DFT results

Task: estimate the PET-MAD-S 1.6+D3(BJ) (machine-learned potential) result for SnPt2Se6 in #12 (uniaxial strain ε = -1% along [010]).
Answer: volume per atom 23 Å³ per atom

Task: estimate the HSE06 hybrid DFT result for CaVCrB6 in #44 (ε_biax = -1.6% in the (001) plane).
Answer: volume per atom 9 Å³ per atom

Q: What does MS-B86bl give for PtIn4 in #229?
A: The volume per atom is 25 Å³ per atom.

Task: estimate the DFT (PBEsol) result for Gd2CuPtAl8Ge4 in #12.
Answer: volume per atom 19 Å³ per atom

Q: What does rev-vdW-DF2 give for TiMo3S2Te6 in #156?
A: The volume per atom is 24 Å³ per atom.

Task: estimate the DFT (PBEsol) result for W4CuAgGa2 in #6.
Answer: volume per atom 15 Å³ per atom

Q: What does SevenNet-0 (machine-learned potential) give for Mn4CoCu7Al4 in P-43m?
A: The volume per atom is 13 Å³ per atom.

Task: estimate the SevenNet-0 (machine-learned potential) result for Mn8CoNi3Al4 in #215 (uniaxial strain ε = +1.6% along [110]).
Answer: volume per atom 12 Å³ per atom

Q: What does r2SCAN meta-GGA give for AuAl8 in #139?
A: The volume per atom is 16 Å³ per atom.

Task: estimate the r2SCAN meta-GGA result for CsPdO6Br in #149 (ε_biax = +2.25% in the (11-20) plane).
Answer: volume per atom 17 Å³ per atom

Q: What does DFT (PBEsol) give for W18O49 in #10?
A: The volume per atom is 13 Å³ per atom.
As measured, it has a volume of 13.16 Å³/atom (diffraction).

Task: estimate the PET-OMAD-S (machine-learned potential) result for hafnon (HfSiO4).
Answer: volume per atom 11 Å³ per atom
In the lab, it shows a volume of 10.73 Å³/atom (diffraction).

Q: What does r²SCAN+D3(BJ)+SOC give for SrZnIn3 in I4mm?
A: The volume per atom is 25 Å³ per atom.

Q: What does DFT-LDA give for Pb4H6Cl10Si4 in P-1 (at 4.5 GPa)?
A: The volume per atom is 18 Å³ per atom.

Q: What does r²SCAN+rVV10 give for Ta5WRu6 in #71?
A: The volume per atom is 15 Å³ per atom.

Q: What does HSE06 hybrid DFT give for RbLiGeF6 in #149 (ε_biax = +3% in the (11-20) plane)?
A: The volume per atom is 16 Å³ per atom.

Q: What does vdW-DF2 give for ordered Sn2PbS1.5Te1.5 in #10?
A: The volume per atom is 34 Å³ per atom.

Q: What does PET-OMat-S (machine-learned potential) give for ordered Ta0.25Nb0.75Ni2Cu in #42 (2.5 GPa)?
A: The volume per atom is 13 Å³ per atom.

Q: What does r²SCAN-L give for Ru2B3 in #194 (10 GPa)?
A: The volume per atom is 9 Å³ per atom.
Measurements on Ru2B3 (P63/mmc) at ambient pressure find a volume of 9.36 Å³/atom (diffraction).

Task: estimate the PET-OMat-S (machine-learned potential) result for CoPt2Ni in P4/mmm.
Answer: volume per atom 13 Å³ per atom

Task: estimate the DFT (PBEsol) result for Sc2Pd4ZnIn in #12 (R-3m-ordered).
Answer: volume per atom 16 Å³ per atom

Task: estimate the optB88-vdW result for AgCuCdSiSe4 in I-4.
Answer: volume per atom 25 Å³ per atom

Task: estimate the DFT (PBEsol) result for PbN3Cl in #11.
Answer: volume per atom 17 Å³ per atom

Q: What does r²SCAN+rVV10 give for Si5H10N2Te2 in #15 (6 GPa)?
A: The volume per atom is 12 Å³ per atom.

Task: estimate the HSE06 hybrid DFT result for ordered Ga0.2Al0.8As0.8Sb0.2 in #44 (ε_biax = +1.5% in the (001) plane).
Answer: volume per atom 24 Å³ per atom

Task: estimate the PET-OMAD-S (machine-learned potential) result for rock-salt NaCl in Fm-3m.
Answer: volume per atom 22 Å³ per atom
Experimentally, NaCl (Fm-3m) has a volume of 22.19 Å³/atom (diffraction).

Task: estimate the rev-vdW-DF2 result for Sn8TeO7 in #8.
Answer: volume per atom 23 Å³ per atom

Q: What does DFT (PBEsol) give for Sn6Ge5Si in #156?
A: The volume per atom is 28 Å³ per atom.

Task: estimate the r2SCAN meta-GGA result for Ti2CrCN2 in #42 (12 GPa).
Answer: volume per atom 9 Å³ per atom

Task: estimate the PET-MAD-S 1.6 (machine-learned potential) result for CuAgB2Se4 in #82.
Answer: volume per atom 18 Å³ per atom

Q: What does DFT (PBEsol) give for IrCu4Ag in #156 (uniaxial strain ε = +1% along [11-20])?
A: The volume per atom is 13 Å³ per atom.

Task: estimate the r2SCAN meta-GGA result for Nb7Ge in #139 (uniaxial strain ε = -3% along [110]).
Answer: volume per atom 18 Å³ per atom